Crystal	Symmetry	Case	measured	Theory	Atomic volume [A^3/atom]
AgCuSn	P3m1, no. 156	-	-	GGA-PBE	19.0
TiSnSe4	P2/m, no. 10	-	-	rev-vdW-DF2	24.2
In2GaAlO6	R3, no. 146	+1.2% (0001) biaxial strain	-	SevenNet-l3i5 (machine-learned potential)	11.4
In2SbAs	P-4m2	P-4m2 order with 67% unlike pairs	-	PET-OMat-S (machine-learned potential)	33.0
LaYN2	P4/mmm, no. 123	-	-	GGA-PBEsol	16.3
CsCl-type IrAl	-	-	-	GGA-PBE	13.7
alpha-diplatinum silicide	-	-0.5% (001) biaxial strain	unstrained Pt2Si (I4/mmm): volume = 15.49 Å³/atom (diffraction)	GGA-PBEsol	15.2
Na8InHg3Pb4	P-6m2	-	-	PET-MAD-S 1.6 (machine-learned potential)	29.2